Simulation summary

Within r²SCAN+SOC, Nb2WSi2(100) [P4/mbm] (13.1 Å slab) is found to have a specific surface energy of 2.51 J m-2. Within HSE06, the (110) surface of PdNiZnIn [F-43m] (6.5 Å film) is found to have a density of states N(E) averaged over approximately E_F ± 0.2 eV of 0.374 states/eV per atom. Within GGA-PBEsol, a neutral Ti vacancy in MnB2TiO6 [R-3] (40-atom cell) is found to have a net magnetic moment of the simulation cell (spin only) of 16 Bohr magnetons and a maximum local spin moment of 3.565 Bohr magnetons. Within PET-OMAD-S (machine-learned potential), the neutral point defect Sn_Si (site 4 of 6) in Sn2Si6C7Ge [Cm] (32-atom supercell, elemental reference states) is found to have a formation energy E_f of 2.04 eV. Pt6Te7I [R3m] (far configuration) was studied in r²SCAN, where its density of states N(E) averaged over approximately E_F ± 0.4 eV equals 0.336 states/eV per atom. Within GGA-PBEsol, Sc2SbBi [Pbcm] is found to have a θ_D^el of 264.8 K. SrCuIn3 [I4mm] was studied in r²SCAN, where its V/N equals 24.8 Å³ per atom. Within HISS, the neutral point defect V_Sn in a sheet of ZrTiSnS6 (calculated in a cell of 36 atoms) is found to have an E_vac − E_CBM of 5.45 eV. Within r²SCAN, Ta2Pt9Al [P4/mmm] is found to have a density of states N(E) averaged over approximately E_F ± 0.4 eV of 0.593 states/eV per atom. Within r²SCAN+SOC, the (100) surface of AuZn5 [P21/m] (7.7 Å film) (remark: doubtful: it includes the strain energy of another functional's geometry) is found to have a specific surface energy of 1.13 J m-2. Within r²SCAN, the point defect Mn_W in scheelite CaWO4 (doped with 12.5% manganese) is found to have a net magnetic moment of the simulation cell (spin only) of 1 Bohr magnetons and a maximum local spin moment of 0.827 Bohr magnetons. Within N12, the (001) surface of Mg2PdSn2 [I41/amd] (9.8 Å film) (remark: doubtful) is found to have a density of states N(E) averaged over approximately E_F ± 0.2 eV of 0.447 states/eV per atom. Within LDA, the point defect O_F in KAgF4 [I4/mcm] (doped with 3.12% oxygen) is found to have a net magnetic moment of the simulation cell (spin only) of 1 Bohr magnetons and a maximum local spin moment of 0.927 Bohr magnetons. Al substituting for Zn in ZrAgZn2 [P4/mmm] (1 in 16) was studied in r²SCAN+SOC, where its ΔE_sub equals -0.34 eV. Within r²SCAN, the (010) surface of InAl4As3Sb2 [Imm2] (4.2 Å film) is found to have a specific surface energy of 0.57 J m-2. The point defect La_Hf (site 1 of 2) in Hf2ZrTaS8 [P2/m] (1/4 substitution) was studied in r²SCAN+D3(BJ), where its density of states N(E) averaged over approximately E_F ± 0.4 eV equals 0.353 states/eV per atom. Within LDA, ordered NiGa0.8Al0.2 [P4/mmm] is found to have a density of states N(E) averaged over approximately E_F ± 0.2 eV of 0.410 states/eV per atom. The point defect Co_Se in beta-InSe (doped with 6.25% cobalt) was studied in PBEsol0 (remark: doubtful: the moment doesn't fit the electron count, so bands are partly filled on this k-mesh), where its computed maximum gap around the Fermi energy equals 0.695 eV, its computed energy separation between the highest filled and lowest empty states equals 0.000 eV, its net magnetic moment of the simulation cell (spin only) equals 1.498 Bohr magnetons and its maximum local spin moment equals 1.904 Bohr magnetons. Measurements on undoped InSe (P63/mmc) find a band gap of 1.34 eV (single crystal, 17 K, optical absorption edge). Within r²SCAN, the point defect As_Ir in Cu3Au-type VIr3 (doped with 4.17% arsenic) is found to have a unit cell dimension a of 3.814 Å, an average distance from the dopant site to its 12 nearest neighbors of 2.737 Å and a volume change per atom of 0.326 %. Within MACE-MPA-0 (machine-learned potential), Ti2NbSi6(001) [C222] (19.7 Å slab) is found to have a specific surface energy of 1.79 J m-2. MgCd2S2Se(100) [Imm2] (8.3 Å slab) was studied in mTASK, where its computed energy gap equals 3.72 eV. NaCl-type TmSb(001) (12.2 Å slab) was studied in WC (remark: doubtful), where its WF equals 4.45 eV. The neutral point defect V_Ti in Ti2NbB4 [Immm] (calculated in a cell of 35 atoms) was studied in HISS, where its density of states N(E) averaged over approximately E_F ± 0.4 eV equals 0.241 states/eV per atom. Within mBEEF, Br substituting for Se (next to 1 Ag and 3 Pt) in Pt2AgSe4 [P2/m] (1 in 16) (remark: doubtful: it includes the strain energy of another functional's geometry) is found to have a ΔE_sub of 1.06 eV.